Calculations on trigonal In2PAs (P3m1, No. 156) (biaxially strained by +1% in the (0001) plane) with r²SCAN yield a volume of 27.5 Å3/atom.

With MACE-MPA-0 (machine-learned potential), we obtain for rhombohedral Sc2O3 (R-3c, No. 167) a volume of 12.0 Å3/atom. Experiment gives Sc2O3 (Ia-3) a volume of 11.96 Å³/atom (diffraction).

With r2SCAN+rVV10, we obtain for trigonal PTaC2 (P3m1, No. 156) a density of states N(E) averaged over approximately EF ± 0.4 eV of 0.191 states/eV per atom.

With rSCAN, we obtain for Pb2ZrTiS6 (Amm2) (remark: doubtful: it includes the strain energy of another functional's geometry) an enthalpy of formation of -1.12 eV per atom.

With SevenNet-l3i5 (machine-learned potential), we obtain for CeVO4 (I41/amd) (-1.6% biaxial strain in the (100) plane) a strain-induced change in total energy of 5.979 meV/atom and a mean in-plane normal stress in the tension-positive convention of -4.188 GPa.

With GGA-PBEsol, we obtain for cubic AlAuRb2F6 (Fm-3m, No. 225) a calculated smallest direct gap of 1.237 eV.

With PBE0, we obtain for Bi3InS3Se3 (R3m) (+2% biaxial strain in the (001) plane) (remark: doubtful: the step to a band edge, which was taken from another method's bands, may not hold here) a calculated smallest direct gap of 1.418 eV.

Calculations on a freestanding sheet of W2S3Se with MS2 (remark: doubtful) yield an electron affinity of 4.11 eV.

With LDA, we obtain for PbTiO3 (P4mm) a calculated smallest direct gap of 1.800 eV.

With GGA-PBEsol, we obtain for cubic HgY (Pm-3m, No. 221) (biaxially strained by +2% in the (001) plane) a volume of 25.0 Å3/atom. Measurements on unstrained HgY (Pm-3m) find a volume of 24.92 Å³/atom (diffraction).

Calculations on tetragonal TiBaO3 (P4mm, No. 99) (+1.2% uniaxial strain parallel to [110]) with rigid-ion Morse (force field) (remark: doubtful) yield a strain-induced change in total energy of 1.295 meV/atom and a uniaxial stress (tension positive) of 2.684 GPa.

With GLLB-SC, we obtain for orthorhombic Ga3InN4 (Amm2, No. 38) (biaxially strained by -1.5% in the (010) plane) a calculated band gap of 1.53 eV. In the lab, Ga3InN4 (alloy, P63mc) shows a band gap of 2.55 eV (film, 105 nm, 295 K, optical transmission).

With vdW-DF2, we obtain for rhombohedral CrInO3 (R3c, No. 161) an effective mass of electrons of 0.41 m_0.

With GGA-PBEsol, we obtain for TiNbAl6 (P4/mmm) a volume of 15.6 Å3/atom.

With GGA-PBE, we obtain for TiCrN2 (P-6m2) (remark: doubtful: it includes the strain energy of another functional's geometry) an enthalpy of formation of -0.96 eV per atom.

With rVV10, we obtain for orthorhombic PtTaSi2 (Pmn21, No. 31) a density of states N(E) averaged over approximately EF ± 0.2 eV of 0.532 states/eV per atom.

With PET-OMat-S (machine-learned potential), we obtain for hexagonal YCs2AsSe (P-6m2, No. 187) (remark: doubtful: it relaxed to a cell whose proportions differ from the given one's by over 8%; without LO-TO splitting) a top zone-centre optical mode of 220 1/cm.

Calculations on rhombohedral NbKO3 with GGA-PBEsol yield an enthalpy of formation of -2.72 eV per atom. As measured, NbKO3 (orthorhombic perovskite, Amm2) has a formation enthalpy of -1336 kJ/mol (powder, 298 K, oxide melt solution calorimetry with thermochemical cycle).

With SevenNet-0 (machine-learned potential), we obtain for tetragonal Sn2Ni2CuAg3 (P-4m2, No. 115) (biaxially strained by -1.6% in the (001) plane) a strain-induced change in total energy of 1.989 meV/atom and a mean in-plane normal stress in the tension-positive convention of -1.338 GPa.

With PBE+D3, we obtain for norsethite MgBaC2O6 (R-3m, No. 166) (biaxially strained by +0.75% in the (10-10) plane) an effective mass of electrons of 0.97 m_0.

With LDA, we obtain for tetragonal GaAl2As3 (I-4m2, No. 119) (+3% equibiaxial strain in (110), other strain components zero) a mean nearest-neighbour distance of 2.488 angstrom, a minimum distance from Al to its nearest neighbors of 2.486 angstrom and a maximum distance from Al to its first-shell neighbors of 2.490 angstrom.

With SevenNet-l3i5 (machine-learned potential), we obtain for tetragonal NiPt2Co2Fe5 (P4/mmm, No. 123) (-1% uniaxial strain parallel to [110]) (remark: doubtful: it relaxed to a cell whose proportions differ from the given one's by over 8%) a strain-induced change in total energy of 0.222 meV/atom and a uniaxial stress (tension positive) of -0.557 GPa.

Calculations on MgCd4S5 (I-4m2) with PET-OMat-S (machine-learned potential) yield an elastic stiffness coefficient c44 of 26.46 GPa.

Calculations on trigonal GaBP2 (P3m1, No. 156) (biaxially strained by +0.5% in the (0001) plane) with PET-OMat-S (machine-learned potential) yield a volume of 16.2 Å3/atom.